r2SCAN with independent particles and HSE06's gap gives Al2Se5 (space group C2/m) a spread of the onset of absorption between polarisations of 0.51 eV, an electronic permittivity by independent particles of 8.75, a limiting solar efficiency of a film 500 nm thick of 11.6 % and an absorption coefficient at 589 nm of 0.00 per μm. r2SCAN+rVV10 predicts that Tl2HfTe3 (space group P21/m) has a lattice thermal conductivity in its best direction at 300 K by the Boltzmann equation in r2SCAN of 0.84 W/(m K). r2SCAN gives SnNb5Se8 (space group C2/m) a spin polarisation of the current, negative for the minority spin of 0.00 %, a lowest plasma frequency of any direction of 0.88 eV, a highest plasma frequency of any direction of 2.53 eV, a resistivity times mean free path of 47.7 10⁻¹⁶ Ω m², a resistivity times mean free path, along the best axis of 25.3 10⁻¹⁶ Ω m² and a resistivity times mean free path, along the worst axis of 152.7 10⁻¹⁶ Ω m². r2SCAN+rVV10 gives BaMgGe (space group P4/nmm) a shear modulus of 25 GPa and a Young's modulus of 62 GPa. anisotropic Eliashberg theory in PBEsol predicts that Y5AsS4 (space group I4/m) has a superconducting temperature by anisotropic Eliashberg theory of 1.0 K. r2SCAN predicts that lead tetroxide (space group Pbam) has a lattice thermal conductivity along a at 300 K by the Boltzmann equation in r2SCAN of 1.49 W/(m K), a lattice thermal conductivity along b at 300 K by the Boltzmann equation in r2SCAN of 1.28 W/(m K), a lattice thermal conductivity along c at 300 K by the Boltzmann equation in r2SCAN of 2.99 W/(m K), a free path beyond which half of the heat is carried at 300 K by the Boltzmann equation in r2SCAN of 6.5 nm, a mean lattice thermal conductivity with one isotope of each element at 300 K by the Boltzmann equation in r2SCAN of 1.92 W/(m K) and a share of the heat-carrying phonons' scattering that is by four-phonon collisions at 300 K by the Boltzmann equation in r2SCAN of 16.3 %. HSE06 predicts that NaInSe2 (space group R-3m) has a computed least direct gap of 2.12 eV and a computed band gap with spin-orbit coupling of 1.78 eV. r2SCAN, of the electrons alone, at long wavelengths predicts that aluminum orthotantalate (space group C2/m) has a birefringence of 0.087 and a refractive index of 1.910. r2SCAN predicts that WGeAs (space group C2/m) has a highest zone-centre line's slope with pressure of 2.66 cm⁻¹ per GPa, a highest zone-centre line's Grüneisen parameter of 1.52, a highest Raman-active line's slope with pressure of 2.66 cm⁻¹ per GPa, a least Grüneisen parameter of a zone-centre line above 50 cm⁻¹ of 0.46, a bulk modulus under hydrostatic pressure of 158 GPa and a highest vibration at Γ, without the longitudinal shift of 276 cm⁻¹. isotropic Eliashberg theory in r2SCAN predicts that ZnZr8N4 (space group I4/m) has a superconducting temperature by isotropic Eliashberg theory in r2SCAN, with any correction for spin-orbit coupling of 2.4 K. r2SCAN+U predicts that CsNiCrF6 (space group Imma) has a density of 4.35 g/cm³ and an energy above competing phases of -29 meV/atom. PBEsol gives SrCa3O4 (space group Cmmm) a formation energy of -3.0 eV per atom. r2SCANh predicts that lithium calcium orthosilicate (space group I-42m) has a net magnetic moment of 0.0 μB per atom. HSE06 gives CrTiSbO6 (space group P4_2nm) a free path beyond which half of the heat is carried at 300 K by the Boltzmann equation in HSE06 of 97.7 nm, a share of the heat-carrying phonons' scattering that is by four-phonon collisions at 300 K by the Boltzmann equation in HSE06 of 2.8 % and a share of the lattice thermal conductivity in HSE06 at 300 K that is left in grains of 50 nm of 42.1 %. r2SCAN predicts that Ag4Zn3Al2 (space group P-1) has a formation energy of 0.0 eV per atom. r2SCAN predicts that vuorelainenite (MnV2O4) has a bulk modulus of 177 GPa. HSE06 predicts that orthorhombic lithium selenogallate has a computed band gap of 3.2 eV. Experimentally, it has a band gap of 3.34 eV (single crystal, 298 K). HSE06 gives MgHg2Te3 (space group Cc) a strongest Raman line above 50 cm⁻¹ in HSE06 of 53 cm⁻¹, a scattering efficiency of the strongest Raman line above 50 cm⁻¹ in HSE06 of 1008.8 10⁻⁹ per cm and steradian, a scattering efficiency of all the Raman lines above 50 cm⁻¹, longitudinal ones aside, in HSE06 of 2772.2 10⁻⁹ per cm and steradian, a share of the strongest Raman line in the spectrum's area, in HSE06 of 36 % and a highest vibration at Γ, without the longitudinal shift, in HSE06 of 251 cm⁻¹. r2SCAN gives CaAl2Si6O16 (space group P1) (remark: without LO-TO splitting) a highest zone-center phonon frequency of 1170 cm⁻¹. G0W0 with spin-orbit coupling gives BiTiNbO6 (space group Pna2_1) a computed band gap of 3.7 eV. r2SCAN predicts that Cu2ZnSiS4 (space group Pc) has a computed least direct gap of 2.13 eV. Experiment gives Cu2ZnSiS4 (wurtz-stannite, Pmn21) a smallest direct gap of 3.32 eV (300 K). HSE06 predicts that chalcopyrite cadmium silicon diarsenide (space group I-42d) has a computed band gap of 1.4 eV. In the lab, it shows a band gap of 1.55 eV. HSE06 gives La2MgGeO6 (space group P2_1/c) a computed least direct gap of 6.09 eV, a computed band gap with spin-orbit coupling of 5.92 eV, a density of 6.67 g/cm³ and an energy above competing phases of 2 meV/atom. derived from AMSET without the carriers' screening of phonons (r2SCAN's bands fitted to HSE06's, with spin-orbit coupling), and from the phonons' Boltzmann equation (r2SCAN+rVV10) predicts that Cd3Se2S (space group Cmc2_1) has a peak figure of merit with electrons at 600 K for the lattice scaled from 300 K of 0.114.